DFT results

crystal, space group, case, theory, remark, volume [Å³/atom], expt.
rhombohedral Ir3Te8, -, -, PET-OMAD-S (machine-learned potential), -, 24, -
InGa2BAs4, R3m, -1.6% equibiaxial strain in (0001), HISS, -, 21, -
Al3NAs2, I-4m2, +3% equibiaxial strain in (001), PET-MAD-S 1.6+D3(BJ) (machine-learned potential), -, 18, -
YOs2GeAs, I4mm, -, DFT-r2SCAN, -, 18, -
TaW3Ru2, Cmm2, -, DFT-r2SCAN, -, 16, -
Ca2PdSi, Amm2, -, DFT-r2SCAN, -, 25, -
Au3Cu5, Cmmm, -, DFT-r2SCAN, -, 14, -
niobium, Fddd, at p = 9 GPa, MEAM (force field), doubtful: it relaxed to a cell whose proportions differ from the given one's by over 8%, 17, Nb (Im-3m) at ambient pressure: volume = 18.07 Å³/atom (diffraction)
LaRu2GeP, I4mm, -, SevenNet-0 (machine-learned potential), -, 19, -
InAl4N2P3, R3m, +1% equibiaxial strain in (10-10), SevenNet-l3i5 (machine-learned potential), -, 18, -
B3PSb2, P3m1, -, DFT (LDA), -, 16, -
Ba2IrZnN, P4/mmm, uniaxial strain ε = +1% along [110], N12, -, 25, -
LiAg2AlF6, Fm-3m, -, vdW-DF-C09, -, 11, -
CaFeOS, P21, -2.4% equibiaxial strain in (100), HISS, -, 17, "unstrained CaFeOS (P63mc): volume = 17.29 Å³/atom (293 K, diffraction)"
SrRuFeGe2, F222, -, DFT-PBEsol, -, 18, -
Bi2S2Se, R-3m, uniaxial strain ε = +0.8% along [1-100], rVV10, -, 28, -
Cs3Bi2Br9, P-3m1, +1.5% biaxial strain in the (0001) plane, rev-vdW-DF2, -, 40, unstrained Cs3Bi2Br9 (P-3m1): volume = 38.79 Å³/atom (diffraction)
ordered Ga0.75Al0.25N, P-43m, uniaxial strain ε = +1.6% along [001], DFT-r2SCAN, -, 11, -
Ti3In, Pm-3m, -, DFT-r2SCAN, -, 18, -
Ge4S7O, P1, -, DFT (LDA), -, 21, -
Ga3PSb2, P3m1, -, DFT-PBEsol, -, 26, -
NaLi2AcP2, P-3m1, -, PET-OMat-S (machine-learned potential), -, 20, -
PbZnS2, R-3m, -, DFT-HSE06, -, 21, -
LaPt2ZnAg, F222, -, r²SCAN+D3(BJ), -, 20, -
silver gallium selenide, P-4m2, -, r²SCAN+D3(BJ)-ATM, -, 25, AgGaSe2 (I-42d): volume = 24.42 Å³/atom (diffraction)
Zn3CuO4, Pm-3m, -, rVV10, -, 10, -
ordered Mg0.2Hg0.4Zn0.4Se, I-4m2, -, mBEEF, -, 26, -
TlCdRhCl6, P312, -, SCAN+rVV10, -, 27, -
GaSnSe3, P-31m, +0.75% equibiaxial strain in (0001), r²SCAN+rVV10, -, 26, -
Nb2PdSi2, Immm, +1.5% uniaxial strain along [100], WC, -, 15, -
BaSrPdAg, F-43m, -, DFT-HSE06, -, 30, -
NaCl-type tin selenide, -, uniaxial strain ε = -1.5% along [111], DFT-r2SCAN, -, 27, unstrained SnSe (Fm-3m): volume = 27.27 Å³/atom (diffraction)